Computed values

tetragonal Ba2Al in I4/mmm
functional: DFT-PBEsol
formation energy: -0.10 eV per atom

rhombohedral ScZrP2 in R-3m
functional: LAK
formation energy: -1.53 eV per atom

tetragonal Mg5ZnSe in P4/mmm
functional: AM05
formation energy: -0.14 eV per atom

SnPbHf2O6 in R3m
functional: DFT-r2SCAN
formation energy: -2.73 eV per atom

tetragonal LaGe2TaO8 in I-4
functional: DFT-PBEsol
formation energy: -2.39 eV per atom

rhombohedral NaFePb2O6 in R3
functional: DFT-PBEsol
remark: doubtful
formation energy: -1.18 eV per atom

monoclinic SrPbO3 in C2/m
functional: vdW-DF
formation energy: -1.87 eV per atom
experimental value: SrPbO3 (Pnma): formation enthalpy -949.4 kJ/mol (powder, 298.15 K, isoperibol solution calorimetry in 6M HCl)

triclinic Fe2AsPTe2 in P-1
functional: DFT-r2SCAN
formation energy: -0.17 eV per atom